{"compound": "4H-SnSe2", "system": "2D slab, 5 ML", "method": "r²SCAN+D3(BJ)", "calculated lowest direct band-gap energy E_dir [eV]": 0.933, "observed": "SnSe2 (phase not stated): smallest direct gap = 1.97 eV (single crystal, 77 K, allowed direct transitions, n-type, optical absorption)"}
{"compound": "diamond cubic Si", "space_group": "Fd-3m", "system": "(111) surface, 6.3 Å film, hydrogen-capped", "method": "HSE06@PBE", "calculated lowest direct band-gap energy E_dir [eV]": 2.766, "observed": "bulk Si (Fd-3m): smallest direct gap = 3.4 eV (300 K)"}
{"compound": "C", "space_group": "Fd-3m", "system": "(111) surface, 16.4 Å film, hydrogen-capped", "method": "HSE06", "calculated lowest direct band-gap energy E_dir [eV]": 3.226, "observed": "bulk C (Fd-3m): smallest direct gap = 7.3 eV (ultraviolet reflectance with Kramers-Kronig analysis)"}
{"compound": "rock-salt SrO", "space_group": "Fm-3m", "method": "PBE+SOC", "calculated lowest direct band-gap energy E_dir [eV]": 3.387, "observed": "smallest direct gap = 5.79 eV (at X, at an unstated temperature, by optical measurements, on a single crystal)"}
{"compound": "SnMgO2", "space_group": "Aem2", "system": "sheet, 3 layers", "method": "rev-vdW-DF2", "calculated lowest direct band-gap energy E_dir [eV]": 1.941}
{"compound": "ordered InSe0.5S0.5", "space_group": "R3m, #160", "method": "HSE06", "calculated lowest direct band-gap energy E_dir [eV]": 1.402}
{"compound": "rutile HfO2", "space_group": "P42/mnm", "method": "LDA", "calculated lowest direct band-gap energy E_dir [eV]": 3.813, "observed": "HfO2 (monoclinic, P21/c): smallest direct gap = 5.61 eV (powder, 300 K, diffuse reflectance)"}
{"compound": "HfSSe", "space_group": "Cm, #8", "system": "2D slab, number of layers: 1", "method": "PBE0@PBE", "calculated lowest direct band-gap energy E_dir [eV]": 2.596}
{"compound": "PbSnSe2", "space_group": "R-3m", "system": "(11-20) surface, 8.5 Å film", "method": "HSE06@PBE", "calculated lowest direct band-gap energy E_dir [eV]": 1.266}
{"compound": "ordered Sc0.6Ga0.4N(110) surface", "space_group": "I4/mmm, #139", "system": "8.8-Å-thick slab", "method": "PBEsol", "calculated lowest direct band-gap energy E_dir [eV]": 0.743}
{"compound": "orthorhombic tridymite (SiO2)", "space_group": "C222_1, #20", "system": "(110) facet, 13.1-Å-thick slab", "method": "HSE06@PBE", "calculated lowest direct band-gap energy E_dir [eV]": 3.685, "observed": "bulk SiO2 (P42/mnm): optical gap = 8.75 eV (single crystal, 290 K, optical absorption threshold)"}
{"compound": "ordered Sn0.5Ge0.5Se0.5Te0.5", "space_group": "P2_1/m, #11", "system": "2D slab, number of layers: 1", "method": "HSE06@PBE", "calculated lowest direct band-gap energy E_dir [eV]": 1.313}